DFT results

Ag$_{2}$CdGeS$_{4}$ in P-42m, #111, (001) facet; DFT-r2SCAN; surface formation energy 0.28 J m⁻²
Be$_{2}$Si$_{2}$C$_{3}$ in P4$_{2}$/nmc, #137; G0W0 from r²SCAN; calculated G0W0+SOC direct band gap 2.08 eV; calculated G0W0+SOC direct–fundamental gap difference 0.15 eV
Cs$_{4}$Hg$_{3}$ZnGa$_{4}$Te$_{12}$ in C2/c, #15; r²SCAN+rVV10; volumetric mass density 5.59 g/cm^3; decomposition energy (negative if stable) 3 meV/atom; atomization energy per atom 2.71 eV/atom
BeAlAsTe in P63mc; DFT-r2SCAN; cell volume per atom 22.9 Å3/atom
CsCuAuNbTe$_{4}$ in Pna2$_{1}$, #33; r²SCAN+rVV10; volumetric mass density 6.33 g/cm^3; decomposition energy (negative if stable) -3 meV/atom; atomization energy per atom 3.76 eV/atom
Zr$_{2}$Nb$_{2}$MoN$_{6}$ in Amm2, #38, treated as non-magnetic; DFT-r2SCAN; volumetric mass density 7.14 g/cm^3; atomization energy per atom 6.73 eV/atom; electronic density of states at the Fermi level N(E$_{F}$) 0.072 per eV per atom
Ag$_{2}$HPO$_{4}$ in Pmn2$_{1}$, #31; DFT-r2SCAN; cell volume per atom 12.4 Å3/atom [lab value: Ag2HPO4 (P3112): volume = 12.46 Å³/atom (diffraction)]
Ra$_{6}$Hf$_{5}$TiO$_{18}$ in C2/m, #12; DFT-r2SCAN; volumetric mass density 9.73 g/cm^3; decomposition energy (negative if stable) 7 meV/atom; atomization energy per atom 6.73 eV/atom
Ag2AsS3 in Cm, (100) surface; DFT-r2SCAN (remark: may be polar); surface formation energy 0.25 J m⁻²
Li$_{2}$Pd in R-3m, #166, (0001) facet; r²SCAN+rVV10; electron work function 3.62 eV
Ag$_{2}$CdSnTe$_{4}$ in I-4, #82; DFT-r2SCAN; cell volume per atom 34.0 Å3/atom
LiHf$_{3}$N$_{4}$ in I4/mmm, #139; DFT-r2SCAN; bulk modulus K 243 GPa